We ran PET-OMat-S (machine-learned potential) on Co$_{3}$Ru$_{2}$PtSi$_{3}$ [Amm2] and found that its lowest zone-center optical phonon frequency (negative if imaginary) is -61.84 cm-1. When AgLi$_{2}$CuS$_{2}$ [P$\bar{6}$m2] is calculated with GGA-PBE (remark: doubtful: the gap is so narrow that the bands may be crossed or inverted), the computed band gap is 0.12 eV. We ran PET-OMat-S (machine-learned potential) on VMn$_{2}$ [P$\bar{3}$m1] and found that its second-order elastic constant C$_{11}$ is 276.4 GPa, its second-order elastic constant C$_{12}$ is 169.1 GPa, its second-order elastic constant C$_{13}$ is 182.8 GPa, its second-order elastic constant C$_{33}$ is 368.1 GPa and its second-order elastic constant C$_{44}$ is -44.18 GPa. When Ti$_{2}$WNiSi$_{4}$ [Pm] (-3% biaxial (100) strain at constant perpendicular cell length) is calculated with GGA-PBEsol, the DOS near E$_{F}$ (about ±0.2 eV) is 0.434 states/eV per atom, the strain energy E$_{s}$ is 31.93 meV per atom and the mean in-plane stress (negative in compression) is -13.30 GPa. When AlB$_{3}$N$_{4}$ [Imm2] (at 4.5 GPa) is calculated with r2SCAN+D3(BJ), the volume per atom is 9.1 Å³ per atom. When ThCr2Si2-type LaCo2P2 [I4/mmm] (+3% biaxial strain in the (110) plane, other dimensions held) is calculated with GGA-PBE, the DOS near E$_{F}$ (about ±0.2 eV) is 0.874 states/eV per atom. We ran GGA-PBE on HfZr$_{3}$N$_{4}$ [Cmmm] and found that its volume per atom is 12.0 Å³ per atom. We ran WC on KTiS$_{2}$ [R$\bar{3}$m] and found that its DOS near E$_{F}$ (about ±0.2 eV) is 0.433 states/eV per atom, its mean carrier speed at the Fermi energy is 1.954 10⁵ m/s, its spin polarization near E$_{F}$ is 61.51 % and its maximum local spin moment is 0.713 μB. We ran LAK on a free-standing 2D crystal of NbOBrI (under an in-plane biaxial strain of +0.75%) and found that its electron band mass is 0.61 mₑ. When KTlI$_{2}$ [P$\bar{3}$m1] is calculated with RPBE, the electron band mass is 0.44 mₑ. We ran GGA-PBEsol on Sc4InGaN6 [C2/m] and found that its ⟨d⟩ from the Ga site to its 6 NNs is 2.197 Å. We ran GGA-PBE on spinel zinc thioaluminate (remark: without LO-TO splitting) and found that its highest Γ-point phonon frequency is 427 cm-1. We ran SevenNet-l3i5 (machine-learned potential) on HfV$_{3}$O$_{8}$ [Pmmm] and found that its lowest zone-center optical phonon frequency (negative if imaginary) is 62.96 cm-1. We ran SevenNet-0 (machine-learned potential) on L10 NiFe [P4/mmm] (+1.6% strain applied along the [001] axis) and found that its strain energy E$_{s}$ is 1.295 meV per atom and its uniaxial stress σ (positive in tension) is 2.220 GPa. We ran PBE+D3(BJ) on ζ-niobium pentoxide and found that its enthalpy of formation is -2.69 eV/atom. As measured, Nb2O5 (phase not stated) has a formation enthalpy of -1940 kJ/mol (298 K). When Pt$_{4}$GeSi$_{3}$ [Pm] is calculated with MACE-MPA-0 (machine-learned potential) (remark: without LO-TO splitting), the highest Γ-point phonon frequency is 364 cm-1. We ran GGA-PBE on AlAgCu$_{2}$ [P2/m] and found that its enthalpy of formation is -0.04 eV/atom. When TiNbFe$_{4}$ [F$\bar{4}$3m] is calculated with GGA-PBE, the enthalpy of formation is -0.22 eV/atom. We ran GGA-PBE on AlTaO4 [P1] and found that its calculated density is 5.856 g/cm^3, its average nearest-neighbor distance is 1.834 Å, its a-axis length is 6.625 Å, its lattice constant b is 6.633 Å and its unit-cell parameter c is 7.845 Å. When AlTaO4 (alumotantite, Pbcn) is measured, the density is 7.47 g/cm³. When NaAgO [P$\bar{4}$3m] is calculated with GGA-PBEsol, the volume per atom is 14.5 Å³ per atom. Measurements on NaAgO (I-4m2) find a volume of 17.37 Å³/atom (diffraction). We ran GGA-PBEsol on Au2AgSb [P-6m2] (remark: doubtful) and found that its mean carrier speed at the Fermi energy is 8.365 10⁵ m/s. When In$_{2}$Ga$_{6}$Se$_{5}$S$_{3}$ [P3m1] (+1.6% strain applied along the [11$\bar{2}$0] axis) is calculated with HSE06@PBE, the computed direct band gap is 1.334 eV. When W2MoO9 [Cmmm] (-4.5% biaxial strain in the (001) plane, other dimensions held) is calculated with GGA-PBEsol, the computed band gap is 0.27 eV. When sodium lanthanum oxide (NaLaO$_{2}$) [R$\bar{3}$m] is calculated with GGA-PBE, the volume per atom is 16.5 Å³ per atom. We ran PW91 on Ba$_{2}$LaTaO$_{6}$ [R$\bar{3}$] and found that its enthalpy of formation is -3.34 eV/atom. We ran LDA on a free-standing 2D crystal of Sb$_{4}$S$_{3}$SeTe$_{2}$ (uniaxial strain of +1.2% in the sheet plane, transverse to the shortest primitive vector) (remark: doubtful) and found that its IP is 5.38 eV. We ran GGA-PBEsol on Ga$_{4}$Al$_{2}$P$_{3}$As$_{3}$ [P3m1] (remark: doubtful: it includes the strain energy of another functional's geometry) and found that its enthalpy of formation is -0.38 eV/atom. When CoNiCu$_{2}$ [P3m1] (-2.4% isotropic strain within the (0001) plane) is calculated with GGA-PBE, the DOS near E$_{F}$ (about ±0.2 eV) is 0.638 states/eV per atom, the spin polarization near E$_{F}$ is -34.27 % and the maximum local spin moment is 1.644 μB. When FeSi-type RhSn is calculated with PET-MAD-S 1.6 (machine-learned potential), the volume per atom is 17.1 Å³ per atom. As measured, RhSn (P213) has a volume of 16.90 Å³/atom (diffraction). We ran r²SCAN on defect chalcopyrite zinc thiogallate (-2% isotropic strain within the (001) plane) and found that its hole effective mass (harmonic mean over directions) is 0.470 mₑ, its strain energy E$_{s}$ is 4.293 meV per atom and its mean in-plane stress (negative in compression) is -1.597 GPa. When indium arsenate (InAsO$_{4}$) [P3$_{1}$21] is calculated with GGA-PBE, the computed band gap is 2.50 eV. We ran LDA on In$_{4}$GaAlAs$_{6}$ [Cm] (at 2 GPa) and found that its volume per atom is 24.9 Å³ per atom.